{"compound": "SrH2PbO2Br2", "space_group": "Cm, #8", "system": "N_O defect (2-fold site), 1 in 16", "method": "r2SCAN+rVV10", "remark": "doubtful: the result may have an error that comes from the set-up or the analysis", "largest atomic spin magnetic moment [μB]": 0.264}
{"compound": "Hf2TiSnS8", "space_group": "P3m1, #156", "system": "neutral H_i defect, 36-atom cell, from the pure elements", "method": "LDA", "remark": "doubtful: it includes the strain energy of another functional's geometry", "formation energy E_f [eV]": 0.41}
{"compound": "(110)-oriented Ta3Mo3C4 surface", "space_group": "P4mm, #99", "system": "8.8 Å film", "method": "HSE06", "density of states N(E) averaged over approximately EF ± 0.2 eV [states/eV per atom]": 0.365}
{"compound": "TiTaNb2N4", "space_group": "P4mm, #99", "method": "PET-OMat-S (machine-learned potential)", "compression modulus [GPa]": 292}
{"compound": "(010)-oriented La3Ni4Si2 surface", "space_group": "C2/m, #12", "system": "8.0 Å film", "method": "r2SCAN", "density of states N(E) averaged over approximately EF ± 0.2 eV [states/eV per atom]": 0.842}
{"compound": "MgSeO3", "space_group": "Pnma, #62", "method": "r2SCAN", "lattice parameter a [Å]": 5.914, "cell length b [Å]": 7.643, "lattice constant c [Å]": 5.002}
{"compound": "YScCu2Ga2", "space_group": "P-3m1", "system": "(11-20) surface, 8.5 Å film", "method": "HSE06", "E_vac − EF [eV]": 4.10}
{"compound": "Mg5Pt3", "space_group": "I4/mcm", "system": "(100) surface, 10.2 Å film", "method": "PET-OMAD-S (machine-learned potential)", "E_surf [J m-2]": 1.41}
{"compound": "(101)-oriented VSn2 surface", "space_group": "I4/mcm, #140", "system": "8.3 Å film", "method": "PBEsol", "density of states N(E) averaged over approximately EF ± 0.2 eV [states/eV per atom]": 0.760}
{"compound": "Al6P5Sb", "space_group": "C2, #5", "system": "Ge_Sb defect, 1 in 4", "method": "r2SCAN+SOC", "remark": "doubtful: it includes the strain energy of another functional's geometry", "energy of substitution [eV]": 1.26}
{"compound": "(001)-oriented ScCr2Te4 surface", "space_group": "C2/m, #12", "system": "12.2 Å film", "method": "HSE12s", "magnetization M [Bohr magnetons per atom]": 1.00}
{"compound": "SbSeCl", "space_group": "P21/m, #11", "system": "2D form, 2 layers", "method": "HSE12s", "calculated bandgap energy [eV]": 1.60}
{"compound": "Ca2SbAt", "space_group": "R-3m, #166", "system": "Br_At defect, 1 in 7", "method": "r2SCAN+rVV10", "remark": "doubtful: it includes the strain energy of another functional's geometry", "energy of substitution [eV]": -0.67}
{"compound": "K3PtH5", "space_group": "P4/mbm, #127", "system": "Ag_Pt defect, 1 in 4", "method": "r2SCAN", "M_tot per cell [μB]": 1, "largest atomic spin magnetic moment [μB]": 0.208}
{"compound": "Fe2Co3Ni2", "system": "film with its surfaces parallel to the (100) planes, about 8 Å thick (on the ordered crystal's own axes), with Mn for the outermost Fe", "method": "HSEsol", "magnetization M [Bohr magnetons per atom]": 2.10}
{"compound": "K2NiF4-type Ca2SiO4", "system": "Au_Ca defect, 1 in 10", "method": "r2SCAN", "lattice parameter a [Å]": 3.564, "lattice constant c [Å]": 11.75, "average nearest-neighbor distance at the 9-coordinate dopant site [Å]": 2.576, "relative variation of the volume per atom [%]": 0.241}
{"compound": "MgGa2Al2", "space_group": "I4/mmm", "system": "(100) surface, 6.2 Å film", "method": "r2SCAN", "mean NN distance [Å]": 2.622, "extent of the slab's atomic coordinates along the surface normal [Å]": 4.467, "separation of the closest pair of atoms [Å]": 2.441}
{"compound": "MnCo4Pd", "space_group": "P2/m, #10", "method": "HSE06", "remark": "doubtful: it includes the strain energy of another functional's geometry", "formation energy [eV per atom]": -0.11}
{"compound": "SrHfIr2Al", "space_group": "I-4m2, #119", "system": "neutral V_Sr defect, 25-atom cell, from the pure elements", "method": "r2SCAN", "formation energy E_f [eV]": 3.35}
{"compound": "(110)-oriented full-Heusler TiRu2Si surface", "system": "18.9 Å film", "method": "HISS", "calculated bandgap energy [eV]": 0.00, "experiment": "bulk TiRu2Si (Fm-3m): band gap 0.24 eV (polycrystal)"}
{"compound": "Mo2SSe2Te", "space_group": "C2/m, #12", "system": "2D form, 2 layers", "method": "r2SCAN+D3(BJ)", "energy of cleavage [J m-2]": 0.46}
{"compound": "TiBi", "space_group": "P4/nmm, #129", "method": "PET-MAD-S 1.6 (machine-learned potential)", "remark": "doubtful: it includes the strain energy of another functional's geometry", "formation energy [eV per atom]": -0.18}
{"compound": "NbVMo3", "space_group": "Cmcm", "method": "r2SCAN", "calculated bandgap energy [eV]": 0.00}
{"compound": "MgZn2S2Se", "space_group": "Imm2", "system": "(100) surface, 7.8 Å film", "method": "PBEsol", "E_vac − E_CBM [eV]": 3.59}
{"compound": "Ti4CrPd3", "space_group": "P4/mmm", "system": "(110) surface, 8.3 Å film", "method": "r2SCAN", "remark": "doubtful", "E_vac − EF [eV]": 4.18}
{"compound": "Ru2CoAl3", "space_group": "P4/mmm, #123", "system": "neutral V_Al defect (8-fold site), 24-atom cell", "method": "HISS", "density of states N(E) averaged over approximately EF ± 0.4 eV [states/eV per atom]": 0.443}
{"compound": "omega-phase Ti", "system": "Ag_Ti defect (14-fold site), 1 in 36", "method": "PBEsol", "remark": "doubtful: the average over energy may be far from the value at the Fermi level itself, and can even change the other way", "density of states N(E) averaged over approximately EF ± 0.4 eV [states/eV per atom]": 1.155}
{"compound": "(001)-oriented TaNb2 surface", "space_group": "I4/mmm, #139", "system": "4.9 Å film", "method": "r2SCAN", "mean NN distance [Å]": 2.743, "extent of the slab's atomic coordinates along the surface normal [Å]": 2.877, "separation of the closest pair of atoms [Å]": 2.743}
{"compound": "NaBa4CuC2O10", "space_group": "I-42m, #121", "system": "neutral V_Ba defect, 36-atom cell", "method": "HSE06", "average displacement of first-nearest-neighbor atoms away from the defect site [Å]": 0.235, "greatest distance moved by any host atom [Å]": 0.442}
{"compound": "rock-salt InP", "space_group": "Fm-3m", "system": "W substituting for In, 12.5% W", "method": "HSE06", "density of states N(E) averaged over approximately EF ± 0.4 eV [states/eV per atom]": 0.298}
{"compound": "wolframite-type NiMoO4", "space_group": "P2/c", "system": "Se substituting for Mo, 1 in 4", "method": "PBEsol+DMFT", "remark": "not the ground state", "largest long-lived d-shell local moment in the paramagnetic state [μB]": 1.823, "instantaneous d-shell moment (maximum over sites) [μB]": 1.877}
{"compound": "(111)-oriented WO2 surface", "space_group": "Fm-3m, #225", "system": "14.1 Å film", "method": "vdW-DF3-opt2", "density of states N(E) averaged over approximately EF ± 0.2 eV [states/eV per atom]": 1.338}